Compound	Symmetry	Case	Functional	Result	expt.
CsInS2	R-3m	-	DD-r2SCANH	calculated direct band gap 3.499 eV	-
Zn3BeTe4	P-43m	(001) in-plane biaxial strain of +1.5%	TM	calculated direct band gap 1.896 eV	-
Al3In2P4As	R3m	-	HSE12s	calculated direct band gap 1.841 eV; directionally averaged hole effective mass (harmonic mean) 0.292 m₀	-
MoV2O8	Cmm2	-	mTASK	calculated direct band gap 2.162 eV	-
chalcopyrite silver aluminium selenide	-	+2% [001] uniaxial strain	HSE06	calculated direct band gap 2.310 eV; strain energy 0.939 meV per atom; uniaxial stress (+ tensile, − compressive) 0.644 GPa	unstrained AgAlSe2 (I-42d): band gap 2.55 eV
Al4GaAs3Sb2	R3m	-	B1WC	calculated direct band gap 1.297 eV	-
GaAl4NPAs3	Cm	-	LC-ωPBE	calculated direct band gap 5.821 eV	-
SnGeO4	I-4m2	(001) in-plane biaxial strain of -2.4%	PBEsol	calculated direct band gap 1.868 eV	-